DFT results

TiP-type HfAs
functional: r²SCAN
volume: 20 Å³/atom

Sr3Sn2O7 (space group Cmc21)
functional: r²SCAN
volume: 14 Å³/atom
experiment: Sr3Sn2O7 (Cmcm): volume 14.12 Å³/atom (diffraction)

NiCoZr$_4$ (space group I422, tetragonal)
functional: r²SCAN
volume: 18 Å³/atom

C$_4$H$_{10}$N$_2$S (space group P2$_1$/c, monoclinic)
functional: r2SCAN+rVV10
volume: 9 Å³/atom
experiment: volume 9.21 Å³/atom (100 K, diffraction)

SnIn$_2$ZnP$_4$ (space group I$\bar{4}$2m, tetragonal)
functional: HSE06
volume: 24 Å³/atom

Mo$_3$W (space group Fm$\bar{3}$m, cubic)
functional: r²SCAN
volume: 16 Å³/atom

rhombohedral AlLaO$_3$
functional: r2SCAN+rVV10
volume: 11 Å³/atom
experiment: volume 11.05 Å³/atom (diffraction)

ZnLi$_2$GeTe$_4$ (space group I$\bar{4}$, tetragonal)
functional: HSE06+D3
volume: 28 Å³/atom

Zr$_4$HfO (space group C2/c, monoclinic)
functional: r2SCAN+rVV10
volume: 20 Å³/atom

ZnV3O7 (space group Pnma)
functional: r2SCANh
volume: 12 Å³/atom

La3CuGeSe7 (space group P63)
functional: HSE06
volume: 26 Å³/atom
experiment: volume 25.46 Å³/atom (diffraction)

AlTi8Nb8Sb7O48 (space group P1)
functional: r2SCANh
volume: 12 Å³/atom

stannite SnCdAg$_2$S$_4$
functional: r²SCAN
volume: 25 Å³/atom

PdY$_2$Ge (space group P2$_1$/m, monoclinic)
functional: r²SCAN
volume: 23 Å³/atom

Ag$_{16}$GeSi$_7$S$_{24}$ (space group P1, triclinic)
functional: r2SCANh
volume: 22 Å³/atom

Ta$_3$HfMg$_2$N$_6$ (space group P6$_3$/mcm, hexagonal)
functional: r²SCAN
volume: 10 Å³/atom

Ni$_2$Zr$_2$Hf$_3$ (space group C2/c, monoclinic)
functional: r²SCAN
volume: 20 Å³/atom

Pb$_3$Sc$_5$ (space group P6$_3$/mcm, hexagonal), non-spin-polarized
functional: r²SCAN
volume: 24 Å³/atom
experiment: Pb3Sc5 (P63/mcm): volume 23.90 Å³/atom (diffraction)

MgNi7C32O32 (space group R3)
functional: r2SCAN+rVV10
volume: 16 Å³/atom

Pd4AgGa (space group C2/m)
functional: r²SCAN
volume: 15 Å³/atom

Sc3Mn4Ge4 (space group Immm)
functional: r²SCAN
volume: 17 Å³/atom

RuB$_{26}$N$_{27}$ (space group Cm, monoclinic)
functional: r2SCAN+rVV10
volume: 9 Å³/atom

wurtzite GaP
functional: PBEsol
volume: 20 Å³/atom
experiment: GaP (F-43m): volume 20.24 Å³/atom (diffraction)

Al$_3$SiCN$_3$ (space group P3m1, trigonal)
functional: r²SCAN
volume: 10 Å³/atom